## ordered Mg$_{0.5}$Zn$_{0.5}$S(11-20) surface (P3m1, #156), slab thickness = 7.8 Å
GGA-PBEsol results
ionization potential: 6.30 eV

## V$_5$MoMn$_4$(110) surface (P4/mmm, #123), slab thickness = 8.1 Å
r²SCAN results
work function: 4.79 eV

## ordered Zr$_{0.75}$Ti$_{0.25}$Se$_{0.25}$Te$_{1.75}$ (P3m1, #156), P substitutional on Te ($\mathrm{P_{Te}}$) (site 6 of 7), 1 of 21 replaced
DFT-LDA results
remark: doubtful: it includes the strain energy of another functional's geometry
substitution energy: 0.61 eV

## MnP-type NiSi (Pnma)
r²SCAN results
lattice constant a: 5.089 Å
lattice constant b: 3.361 Å
lattice constant c: 5.562 Å
density: 6.059 g/cm³
mean distance to the nearest neighbour: 2.263 Å
shortest distance between two atoms: 2.263 Å
measured: a = 5.186, b = 3.331 Å (orthorhombic Pnma, Pnma setting, powder XRD, on the paper's own axes), density 5.927 g/cm³ (X-ray)

## Ba$_5$Co$_5$O$_{14}$ (P-3m1, #164), S substitutional on O ($\mathrm{S_{O}}$) (site 1 of 3), 1 of 14 replaced
LDA+U results
theoretical widest gap near the Fermi level: 0.300 eV
theoretical gap between filled and empty levels: 0.000 eV

## Ca3Pd2As4 (C2/m)
GGA-PBEsol results
volume: 21.1 Å³ per atom

## MoNiAs (P-62m, #189)
r²SCAN results
density of states within about 0.4 eV of the Fermi level: 0.677 states/eV per atom

## Ti$_4$TaRu(010) surface (C2/m, #12), slab thickness = 4.5 Å
r²SCAN results
density of states within about 0.2 eV of the Fermi level: 1.473 states/eV per atom